According to PET-OMat-S (machine-learned potential), InTa$_8$ (I4/mmm, tetragonal) (remark: without LO-TO splitting) has an ω$_{max}$(Γ) of 168 cm⁻¹.
According to mTASK, Xe (Fm$\bar{3}$m, cubic) has a theoretical band gap of 11.23 eV. Measurements on Xe (solid, Fm-3m) find a band gap of 9.28 eV (exciton absorption spectrum).
At the WC level, Ni$_2$CoFe (I4/mmm, tetragonal) shows a net magnetization of 1.42 Bohr magnetons per atom.
At the LDA level, Ga$_2$SeTe$_2$ (R3m, rhombohedral) (remark: doubtful: it includes the strain energy of another functional's geometry) shows a formation energy per atom of -0.26 eV/atom.
At the B3PW91 level, BaMn2F6 (P-31m) (spins up-up-down) shows a net magnetization of 0.37 Bohr magnetons per atom.
According to LDA, MnIr3Al2 (P-3m1) has a net magnetization of 0.67 Bohr magnetons per atom.
At the mBEEF level, Co$_6$FeMn$_5$ (Cmmm, orthorhombic) shows a net magnetization of 2.16 Bohr magnetons per atom.
At the PET-OMAD-S (machine-learned potential) level, dolomite MgCaC$_2$O$_6$ (uniaxial strain ∥ [11$\bar{2}$0]: -0.8%) shows a volume of 10.6 Å³/atom. Experimentally, unstrained MgCaC2O6 (R-3) has a volume of 10.65 Å³/atom (diffraction).
According to r2SCAN, V3Cr2 (I4/mmm) has a density of states N(E) averaged over approximately E$_F$ ± 0.2 eV of 1.163 states/eV per atom.
According to rVV10, C$_{13}$H$_6$F$_3$I$_2$N (P2$_1$2$_1$2$_1$, orthorhombic) (at 2 GPa) has a hole conductivity effective mass (directional harmonic mean) of 1.390 mₑ.
At the r2SCAN level, GaLuO$_3$ (C2/m, monoclinic) shows a conduction-band effective mass of 0.35 mₑ.
At the HSE12s level, SnTa$_4$C$_2$As (P$\bar{6}$m2, hexagonal) ((0001) in-plane biaxial strain of +0.8%) shows a volume of 14.9 Å³/atom.
According to HSE06, CdBa$_2$Se$_2$F$_2$ (P$\bar{4}$m2, tetragonal) has a theoretical band gap of 2.89 eV.
At the MACE-MPA-0 (machine-learned potential) level, Ca2Ag8BiSb (P-4m2) shows a K$_0$ of 56 GPa.
At the PBEsol level, Al$_4$Au$_3$Co (P$\bar{3}$m1, trigonal) shows a theoretical band gap of 0.00 eV.
At the LAK level, ordered Cs$_{0.5}$Li$_{0.5}$O (C2/c, monoclinic) shows a conduction-band effective mass of 1.73 mₑ.
According to PBEsol, Ge$_2$Si$_2$C (Imm2, orthorhombic) (at 4 GPa) has a density of states N(E) averaged over approximately E$_F$ ± 0.2 eV of 0.126 states/eV per atom.
At the LDA level, Al$_2$GaZr (P4/mmm, tetragonal) shows a c$_{13}$ of 73.86 GPa, a c$_{33}$ of 163.7 GPa, a c$_{44}$ of 66.98 GPa, a Poisson's ratio (Hill) of 0.270, an aggregate compressional wave velocity V$_P$ of 5.949 km/s and a S-wave velocity of the polycrystalline material of 3.338 km/s.
At the rev-vdW-DF2 level, NaAs4N3O6 (P6/mmm) shows a lowest ω$_{opt}$(Γ) (< 0 if imaginary) of -60.22 cm⁻¹, a photon energy at which the absorption coefficient reaches 10 μm⁻¹ of 3.740 eV, a reflectivity at 589 nm of 13.24 %, a refractive index at a wavelength of 589 nm of 2.144, an extinction coefficient at 589 nm of 0.000 and a refractive index at a wavelength of 193 nm of 2.018.
At the PET-MAD-S 1.6 (machine-learned potential) level, Cu$_2$GeS$_3$ (Cm, monoclinic) (chemically ordered, Cm) shows a formation energy per atom of -0.34 eV/atom. Experimentally, Cu2GeS3 (Cc) has a formation enthalpy of -213.7 kJ/mol (298 K, EMF with Cu4RbCl3I2 solid electrolyte).
At the rMS-RPBEl level, SnCu$_4$Ag (F$\bar{4}$3m, cubic) shows a formation energy per atom of 0.00 eV/atom.
At the TASK level, post-perovskite MgGeO3 (Cmcm) (+0.5% biaxial strain in the (001) plane) shows a conduction-band effective mass of 0.36 mₑ.
At the r²SCAN+D3(BJ) level, C$_5$H$_{13}$Cl$_3$N$_2$Cd (P2$_1$, monoclinic) shows a conduction-band effective mass of 1.27 mₑ.
According to PBEsol, Cu$_2$AgCo$_9$ (P$\bar{1}$, triclinic) ((001) in-plane biaxial strain of -1.5%) has a density of states N(E) averaged over approximately E$_F$ ± 0.4 eV of 1.181 states/eV per atom, a spin polarization around the Fermi energy of -71.83 %, a largest atomic spin magnetic moment of 1.716 Bohr magnetons, an energy relative to the unstrained structure of 4.463 meV atom⁻¹ and a half-trace of the in-plane stress tensor (compression negative) of -4.450 GPa.
According to HSE06, TiZr$_3$Sb$_2$As$_2$ (P$\bar{3}$m1, trigonal) (P3m1 ordering, 5% unlike pairs) (remark: doubtful: a label or description may not fit the structure that was computed) has a density of states N(E) averaged over approximately E$_F$ ± 0.4 eV of 0.280 states/eV per atom.
At the HLE16 level, GaBr$_2$I (C2/m, monoclinic) (at 6 GPa) (remark: doubtful) shows a hole conductivity effective mass (directional harmonic mean) of 1.764 mₑ.
According to r2SCAN, Ti2Si5C7 (R3m) (-0.75% biaxial strain in the (0001) plane) has a unit-cell parameter a of 3.118 Å, a unit-cell parameter c of 54.77 Å, a ρ of 3.459 g/cc, an average nearest-neighbor distance ⟨d$_{NN}$⟩ of 1.902 Å, a minimum first-shell distance around Ti of 1.967 Å and a longest Ti bond length in the first coordination shell of 2.083 Å.
According to HSE06, Au$_2$Rh$_4$Sc$_2$B (I4/mmm, tetragonal) (remark: doubtful: it includes the strain energy of another functional's geometry) has a formation energy per atom of -0.87 eV/atom.
According to CHGNet 0.3.0 (machine-learned potential), Ba2CuAg3O4 (C2/m) (+2.4% biaxial strain in the (001) plane, other dimensions held) has an energy relative to the unstrained structure of 6.972 meV atom⁻¹ and a half-trace of the in-plane stress tensor (compression negative) of 2.111 GPa.
According to r2SCAN, GaIr$_2$Ti (I4/mmm, tetragonal) (uniaxial [001] strain of -3%, laterally clamped) has a theoretical band gap of 0.00 eV.
At the SevenNet-l3i5 (machine-learned potential) level, Ru$_3$HfC (Pm$\bar{3}$m, cubic) ((110) in-plane biaxial strain of +0.8%) shows a volume of 13.7 Å³/atom.
According to r2SCAN, Ni$_5$RhMo$_2$ (Amm2, orthorhombic) has a formation energy per atom of -0.04 eV/atom.